Compound & Symmetry & Functional & Calculated largest gap near E_F [eV] & Calculated ε(lowest unoccupied) − ε(highest occupied) [eV] & experiment \\
\hline
RbKFe2Se4 & C2 & DFT-PBEsol & 0.328 & 0.328 & - \\
monoclinic CdSbSe₂I & No. 12 & vdW-DF2 & 1.154 & 1.154 & - \\
monoclinic Cu₄Ga₃AlO₈ & No. 10 & TM & 1.252 & 1.252 & - \\
SrAl2O4 & Ama2 & B1WC & 5.365 & 5.365 & SrAl2O4 (P21): band gap 6.5 eV \\